Calculations on ordered AlP0.5As0.5 in #5 with PBE yield a speed of sound (longitudinal, polycrystalline) of 6.646 km s⁻¹, a transverse elastic wave velocity in the polycrystal of 3.800 km s⁻¹ and a Debye characteristic temperature from elastic data of 447.6 K.
With PBE, we obtain for the hafnium molybdenum nitride HfMo5N6 in #187 a mean atomic volume of 10.5 Å³ per atom.
With r2SCAN, we obtain for the barium lead titanium oxide Ba4PbTi5O15 in #123 (uniaxial strain ∥ [110]: -1%) a ⟨ε⊥⟩ of 0.236 %.
With PBEsol, we obtain for intermetallic Li2Ca4HgCd in #166 an E_form of -0.26 eV/atom.
Calculations on CsSr4 in R-3m with PET-OMAD-S (machine-learned potential) (remark: without LO-TO splitting) yield a maximum zone-center phonon frequency (no LO-TO splitting) of 92 cm-1.
Calculations on Ta5NbC6 in C2/m (-0.8% uniaxial strain along [100]) with r2SCAN yield a lattice parameter a of 10.40 Å, a lattice parameter b of 3.173 Å, a lattice parameter c of 8.918 Å, a density of 13.31 g/cm^3, a nearest-neighbor distance averaged over all atoms of 2.221 Å and a d_min(C–first shell) of 2.215 Å.
With PET-MAD-S 1.6 (machine-learned potential), we obtain for Co2Ni2As3P in #25 (at a pressure of 10 GPa) a mean atomic volume of 12.6 Å³ per atom.
With PET-OMAD-S (machine-learned potential), we obtain for TiRh2CuAl8 in Cmmm (+1.5% uniaxial strain along [001]) a total energy per atom referenced to zero strain of 2.396 meV per atom and an applied uniaxial stress (σ > 0 for tension) of 2.833 GPa.
With PBE, we obtain for a sheet of MgI2 an orientationally averaged effective hole mass (harmonic average) of 0.637 m_e.
With PBE, we obtain for La2Ni3Si2 in P21/c a lattice parameter a of 6.840 Å, a lattice parameter b of 6.261 Å, a lattice parameter c of 12.17 Å and an angle β between the conventional lattice vectors a and c of 91.40 °. As measured, it has a = 6.879, b = 6.217, c = 12.214 Å (own structure type, monoclinic, single crystal, 300 K, P21/c setting, single-crystal XRD, on the paper's own axes).
Calculations on Ta2Mo2GeSi7 in #99 with PBEsol yield a D(E) averaged from about 0.4 eV below to about 0.4 eV above EF of 0.243 states/eV per atom.
Calculations on NbRuO4 in Cmmm (+1% biaxial strain in the (010) plane, other dimensions held) with r2SCAN (remark: doubtful: the average over energy may be far from the value at the Fermi level itself, and can even change the other way) yield a D(E) averaged from about 0.2 eV below to about 0.2 eV above EF of 0.592 states/eV per atom.
Calculations on Ta2W2Ge3Si5 in #6 with r2SCAN yield a d_min(Ge–first shell) of 2.662 Å and a longest Ge bond length in the first coordination shell of 2.743 Å.
With PBE+D3(BJ), we obtain for the molybdenum rhenium tin sulfide MoReSn2S8 in #156 (uniaxial strain ∥ [11-20]: +2.4%) a ⟨ε⊥⟩ of -0.650 %.
Calculations on WMo2N3 in P63/mmc (at 7.5 GPa) with r2SCAN yield a D(E) averaged from about 0.4 eV below to about 0.4 eV above EF of 0.437 states/eV per atom.
With GLLB-SC, we obtain for a nanosheet of ordered In0.5Ga0.5S (cell parameters taken from InGaSe2) (remark: doubtful) an orientationally averaged effective hole mass (harmonic average) of 2.451 m_e.
With PBE, we obtain for the calcium iron phosphide CaFeP in #187 a maximum local spin moment of 1.750 μB.
Calculations on the titanium tantalum niobium carbide TiTaNbC3 in #164 (0% unlike-species pairs, P-3m1 ordering) with PBEsol yield a density of 9.309 g/cm^3, a nearest-neighbor distance averaged over all atoms of 2.192 Å, a lattice parameter a of 3.113 Å and a lattice parameter c of 15.21 Å.
Calculations on the magnesium manganese selenide MgMnSe2 in #141 with PBE yield a mean atomic volume of 20.5 Å³ per atom.
With r2SCAN, we obtain for CoMoO3F2 in #63 a net magnetization of 0.43 μB per atom.
With rev-vdW-DF2, we obtain for TiTa in P-6m2 an E_form of 0.16 eV/atom.
With vdW-DF-C09, we obtain for intermetallic Co2Ni in #164 a net magnetization of 1.28 μB per atom.
With WC, we obtain for In4GaP3Sb2 in R3m (-4.5% biaxial strain in the (11-20) plane) a calculated bandgap energy of 0.00 eV.
Calculations on the titanium palladium aluminum phosphide Ti2Pd2AlP in #160 with GW (G0W0@PBE) yield a calculated min. direct gap of 0.793 eV.
Calculations on ordered Si0.5Sn0.5 in #156 with PBEsol yield a mean atomic volume of 26.8 Å³ per atom.
Calculations on intermetallic Mo3Ag in #10 (+3% strain along [100], no Poisson relaxation) with LDA yield a nearest-neighbor distance averaged over all atoms of 2.628 Å, a d_min(Mo–first shell) of 2.558 Å and a longest Mo bond length in the first coordination shell of 3.219 Å.
With PET-OMat-S (machine-learned potential), we obtain for Ti4Pt3NiSi8 in Pm (remark: without LO-TO splitting) a maximum zone-center phonon frequency (no LO-TO splitting) of 436 cm-1.
With PBE+U, we obtain for CdZnS2 in P3m1 an average electron effective mass of 0.16 m_e.
Calculations on strontium digallide (SrGa2) in #191 (uniaxial strain ∥ [1-100]: +0.8%) with PBE yield a calculated bandgap energy of 0.00 eV.
Calculations on Sr3GeTe in P3m1 with PBEsol yield an E_form of -0.82 eV/atom.
Calculations on CrTi6C4Ge in #187 with PBEsol (remark: doubtful: the run may have ended in a false, metastable or unconverged electronic or spin state) yield a D(E) averaged from about 0.4 eV below to about 0.4 eV above EF of 0.620 states/eV per atom and a maximum local spin moment of 0.000 μB.
With HSEsol, we obtain for nickelous oxide (NiO) in #225 (remark: doubtful) a calculated bandgap energy of 0.00 eV. When it is measured, the band gap is 4.0 eV (rock-salt, approximate, gap for the d states).